Computed values

DFT (PBEsol) gives YAl5N6 (#164) (at 8 gigapascals) a volume of 9 Å³ per atom.
Measurements on unstrained CaF2 (Fm-3m) find a volume of 13.50 Å³/atom (100 K, diffraction). PBE+D3(BJ) predicts that fluorite calcium difluoride ([001] axis strained uniaxially by +1%) has a volume of 14 Å³ per atom.
PET-MAD-S 1.6 (machine-learned potential) gives SnSi3Ge4 (P-4m2) (-1.6% uniaxial strain along [001]) a volume of 23 Å³ per atom.
PBE+rVV10L gives AgCuAu (#107) (at 16 gigapascals) a volume of 14 Å³ per atom.
DFT (PBEsol) predicts that CoPt2Ni (#65) (+1.5% biaxial strain parallel to (100)) (remark: not the ground state) has a volume of 13 Å³ per atom.
DFT (PBE) gives GeSi6C7 (I-4m2) a volume of 11 Å³ per atom.
DFT (PBE) gives Ta5MoC6 (#65) a volume of 11 Å³ per atom.
DFT (PBEsol) predicts that IrCu (#187) has a volume of 13 Å³ per atom.
vdW-DF-cx predicts that AuAlMn3O8 (#8) has a volume of 10 Å³ per atom.
DFT-LDA gives Pb2SSe (R-3m) a volume of 26 Å³ per atom.
DFT (PBEsol) predicts that TiOHCl (Pmm2) (-0.8% biaxial strain in the (001) plane) has a volume of 12 Å³ per atom.
DFT (PBEsol) gives lithium indate (#166) a volume of 11 Å³ per atom.
Experiment gives FeBO3 (R-3c) a volume of 8.95 Å³/atom (diffraction). PBE+U predicts that calcite-type FeBO3 (R-3c) has a volume of 9 Å³ per atom.
DFT-LDA predicts that ordered Hf0.5Ti0.5S2 (#164) (-2% biaxial strain parallel to (0001)) has a volume of 18 Å³ per atom.
When Rb2WCl6 (Fm-3m) is measured, the volume is 27.42 Å³/atom (293 K, diffraction). DFT (PBE) gives Rb2WCl6 (Fm-3m) a volume of 30 Å³ per atom.
In the lab, RbAu (Pm-3m) shows a volume of 34.64 Å³/atom (diffraction). DFT (PBE) predicts that RbAu (Pm-3m) has a volume of 37 Å³ per atom.